Calculated properties

Na3Ba3BiP2 (space group P-6)
functional: r²SCAN
volume per atom: 31.4 Å³/atom

(10-10)-oriented Sr2MgH6 surface (space group P-3m1), 9.4 Å thick
functional: GGA-PBEsol
ionization energy: 2.77 eV

(100)-oriented ScIn2N3 surface (space group Cmc21), 10.7 Å thick
functional: r²SCAN
electron affinity: 4.09 eV

(110)-oriented zinc-blende ZnSe surface (space group F-43m), 16.2 Å thick
functional: r²SCAN
ionization energy: 6.00 eV
expt.: ionisation energy 6.82 eV ((110) face, photothreshold)

(11-20)-oriented NiAs-type IrSn surface, 4.0 Å thick
functional: GGA-PBE
remark: doubtful
mean density of states in a window of roughly ±0.2 eV centred on E_F: 0.984 states/eV per atom

TiSSe (space group P63mc), atomically thin sheet, number of layers: 4
functional: PBE+D3(BJ)
mean density of states in a window of roughly ±0.2 eV centred on E_F: 0.255 states/eV per atom

(010)-oriented GaAl4Sb5 surface (space group Imm2), 10.9 Å thick
functional: revTPSS
electron affinity: 4.24 eV

Mg3PAs (space group Pmm2)
functional: GGA-PBEsol
volume per atom: 22.7 Å³/atom

AgCuAl2 (space group Imm2)
functional: PW91
transverse acoustic velocity v_T in polycrystalline form: 2.483 km/s
Θ_D (elastic): 333.3 K

Cs3KAg2Bi2 (space group Pm)
functional: HSE06
remark: doubtful: it includes the strain energy of another functional's geometry
alloy formation enthalpy from the Cmcm parent compounds K2AgBi and Cs2AgBi: 6.885 meV/atom

tetragonal PbTiO3 (space group P4mm), neutral antisite Pb on the Ti sublattice, 30-atom supercell, referenced to the pure elements
functional: PW91
remark: doubtful: it includes the strain energy of another functional's geometry
E_form: 8.23 eV

FeCo2 (space group P-3m1), (0001) surface, 6.2 Å film
functional: PET-OMat-S (machine-learned potential)
E_surf: 2.14 J/m²

In2GaP3 (space group Imm2), (100) surface, 4.0 Å film
functional: SevenNet-0 (machine-learned potential)
E_surf: 0.49 J/m²

(11-20)-oriented Li4NCl surface (space group R-3m), 3.6 Å thick
functional: LDA
ionization energy: 3.04 eV

(100)-oriented orthorhombic CaTiO3 surface (space group Pnma), 8.2 Å thick
functional: GGA-PBEsol
average nearest-neighbor distance ⟨d_NN⟩: 1.956 Å
separation of the film's two opposite outermost atomic planes: 7.270 Å
minimum distance between any two atoms: 1.755 Å

(0001)-oriented D019 WCo3 surface (space group P63/mmc), 8.2 Å thick
functional: AM05
remark: doubtful: it includes the strain energy of another functional's geometry
E_surf: 3.42 J/m²

InSbSe2Te, atomically thin sheet
functional: LDA
remark: doubtful
ionization energy: 5.83 eV

t-ZrO2
functional: GGA-PBE
calculated E_g (direct): 4.200 eV
expt.: ZrO2 (tetragonal, P42/nmc): smallest direct gap 5.87 eV (film, nanostructure, 5 nm layers in Al2O3 nanolaminate, Al2O3 absorption subtracted, optical transmission and reflection)

Al2Se3 (space group Cc)
functional: r²SCAN
volume per atom: 25.3 Å³/atom
expt.: volume 24.63 Å³/atom (diffraction)

Sn2ZrPtS4Se4, neutral antisite Sn on the Se sublattice (next to 1 Pt and 2 Sn) in a sheet, 36-atom host supercell
functional: r²SCAN
remark: doubtful
electron affinity: 5.26 eV

LiAuCuIn (space group F-43m)
functional: GGA-PBEsol
lattice parameter along the a axis: 6.238 Å

GaSe, neutral Se vacancy in a sheet, biaxial strain ε_∥ = +2%, cell size 36 atoms
functional: PW91
calculated largest gap near E_F: 0.756 eV
calculated E_LUMO − E_HOMO: 0.756 eV

Li2Mg (space group Cmcm), neutral antisite Li on the Mg sublattice, 36-atom host supercell
functional: r²SCAN
mean density of states in a window of roughly ±0.4 eV centred on E_F: 0.454 states/eV per atom

CoCuSi4 (space group R-3m), (11-20) surface, 5.8 Å film
functional: GGA-PBEsol
E_surf: 1.46 J/m²